First-principles data

Ga₃P₂Sb in P3m1 by GGA-PBEsol -> atomic volume 22.8 Å³ per atom
Mg₃Zn₂S₃Se₂ in R3m, at 2 GPa by r²SCAN -> atomic volume 22.1 Å³ per atom
V3B4 in Immm, -2% uniaxial strain along [100] by HISS -> atomic volume 8.1 Å³ per atom; vs experiment: unstrained V3B4 (Immm): volume 8.52 Å³/atom (diffraction)
TiCu₅ in Cmmm by BEEF-vdW -> atomic volume 13.1 Å³ per atom
InS in Pnnm, -1% biaxial strain in the (100) plane by r²SCAN -> atomic volume 24.9 Å³ per atom; vs experiment: unstrained InS (Pnnm): volume 23.29 Å³/atom (diffraction)
Al₂Ga₂P₂AsSb in Pmm2 by PET-MAD-S 1.6+D3(BJ) (machine-learned potential) -> atomic volume 22.7 Å³ per atom
LiHTe in Ama2 by LDA -> atomic volume 20.9 Å³ per atom
Hf2InB2 in Cmmm by GGA-PBEsol -> atomic volume 14.5 Å³ per atom
Be2ZnSe3 in Cc by OFR2 -> atomic volume 18.7 Å³ per atom
Cu2Sb-type MnAlGe, -1% biaxial strain in the (110) plane by HSE (remark: doubtful) -> atomic volume 16.3 Å³ per atom; vs experiment: unstrained MnAlGe (P4/nmm): volume 15.15 Å³/atom (diffraction)
V₂FeW in P4/mmm by PET-OMat-S (machine-learned potential) -> atomic volume 13.4 Å³ per atom
In₆N₂P₂SbAs in P1 by GGA-PBEsol -> atomic volume 23.2 Å³ per atom
WRh₃ in P6₃/mmc by LDA -> atomic volume 13.7 Å³ per atom; vs experiment: volume 14.00 Å³/atom (diffraction)
cubic BaFeO₃, +1.2% biaxial strain in the (111) plane by LAK -> atomic volume 12.9 Å³ per atom; vs experiment: unstrained BaFeO3 (R3m): volume 13.08 Å³/atom (293 K, diffraction)
MgMn₂Au₃ in P4/mmm by r²SCAN (remark: not the ground state) -> atomic volume 16.9 Å³ per atom
PtNiGe in P4/nmm by BEEF-vdW -> atomic volume 14.2 Å³ per atom